DFT results

| compound | space group | functional | result | measured |
|---|---|---|---|---|
| LiInS2 (lithium thioindate) | #33 | LDA | lattice constant a 6.810 Å; lattice constant b 7.912 Å; lattice constant c 6.404 Å | a = 6.874, b = 8.033, c = 6.462 Å (orthorhombic wurtzite-type (beta-NaFeO2 type), Pna21 setting, X-ray diffraction, on the paper's own axes) |
| Fe2B2O5 (iron pyroborate) | #2 | r²SCAN0 | calculated band gap 4.59 eV | band gap = 3.6 eV (absorption edge from diffuse reflectance) |
| Cs2W3O9(TeO3) | P63 | optB88-vdW | elastic constant C33 54.7 GPa; elastic constant C44 22.5 GPa; elastic constant C66 48.9 GPa | - |
| AlB2-type thorium disilicide | - | optB86b-vdW | lattice constant a 4.125 Å; lattice constant c 4.143 Å | a = 4.136, c = 4.126 Å (diffraction) |